formula & space group & functional & cell volume per atom [Å³/atom] & lab value \\
\hline
In$_2$Te$_3$ & Imm2 & rVV10 & 37.2 & In2Te3 (F-43m): volume = 35.18 Å³/atom (diffraction) \\